{"compound": "Mo3PtB4", "space_group": "Pmmm, no. 47", "system": "uniaxially strained by +1.5% along [100]", "method": "r²SCAN", "reflectance at 589 nm [%]": 60.06, "index of refraction at 589 nm": 3.171, "index of refraction at 193 nm": 2.110}
{"compound": "Sr2NiCuP2", "space_group": "P-6m2, no. 187", "method": "LDA", "density of electronic states g(E) within roughly 0.2 eV on either side of the Fermi level [states/eV per atom]": 0.402}
{"compound": "VZnGa2", "space_group": "I-4m2", "method": "r²SCAN", "density of electronic states g(E) within roughly 0.2 eV on either side of the Fermi level [states/eV per atom]": 0.449, "⟨vF⟩ [10⁵ m/s]": 4.082}
{"compound": "HfW2N3", "space_group": "P2_1/m, no. 11", "method": "PBEsol", "density of electronic states g(E) within roughly 0.4 eV on either side of the Fermi level [states/eV per atom]": 0.288, "arithmetic mean of the Voigt and Reuss shear moduli [GPa]": 155.7, "Young's modulus (Voigt–Reuss–Hill average) [GPa]": 404.1, "polycrystalline Poisson's ratio ν (Hill average)": 0.297, "longitudinal wave velocity of the polycrystalline aggregate [km/s]": 5.882, "S-wave velocity of the polycrystalline material [km/s]": 3.158}
{"compound": "HfNi5", "space_group": "Cmmm, no. 65", "method": "PBEsol", "formation energy [eV per atom]": -0.30}
{"compound": "ordered Li2BiAlSe1.5S2.5", "space_group": "P1, no. 1", "system": "with the lattice vectors of Li4Tl2Al2Se3S5", "method": "r²SCAN", "hole effective mass (harmonic mean over directions) [mₑ]": 0.992}
{"compound": "CsNa2As", "space_group": "R-3m, no. 166", "method": "AM05", "mean atomic volume [Å^3/atom]": 33.8}
{"compound": "Cu4LiAl", "space_group": "C2/m, no. 12", "system": "uniaxially strained by +2% along [001]", "method": "HSE06", "computed E_gap [eV]": 0.00}
{"compound": "ordered NbWS3.5Se0.5", "space_group": "P3m1, no. 156", "system": "applied [1-100]–[0001] shear of +3.6%", "method": "rev-vdW-DF2", "density of electronic states g(E) within roughly 0.4 eV on either side of the Fermi level [states/eV per atom]": 0.382, "strain-induced change in total energy [meV/atom]": 0.813, "shear stress τ [GPa]": 0.350}
{"compound": "AgAuZnGeTe4", "space_group": "I-4, no. 82", "method": "PET-OMAD-S (machine-learned potential)", "formation energy [eV per atom]": -0.07}
{"compound": "Ga2O3", "space_group": "P63/mmc", "method": "HSE06", "bulk modulus B [GPa]": 217, "measured": "Ga2O3 (β, C2/m): bulk modulus = 185 GPa (298 K, Voigt average of measured single-crystal stiffnesses)"}
{"compound": "ε-bismuth(III) oxide", "system": "-2.4% isotropic strain within the (001) plane", "method": "r²SCAN", "mean atomic volume [Å^3/atom]": 17.4, "measured": "unstrained Bi2O3 (Pccn): volume = 17.62 Å³/atom (293 K, diffraction)"}
{"compound": "NiAg", "space_group": "Pmma, no. 51", "system": "without spin polarization", "method": "r²SCAN", "remark": "doubtful: it includes the strain energy of another functional's geometry", "E − E(FM start) [meV per Ni atom]": 26.48}
{"compound": "Mg4HfSiO8", "space_group": "P3m1", "method": "r²SCAN", "formation energy [eV per atom]": -3.08}
{"compound": "Ta2MnPd9", "space_group": "P4/mmm", "method": "HSE06", "formation energy [eV per atom]": -0.62}
{"compound": "zinc metasilicate (ZnSiO3)", "space_group": "R-3c, no. 167", "method": "PBEsol", "formation energy [eV per atom]": -2.18, "measured": "ZnSiO3 (phase not stated): formation enthalpy = -294.6 kcal/mol (298 K)"}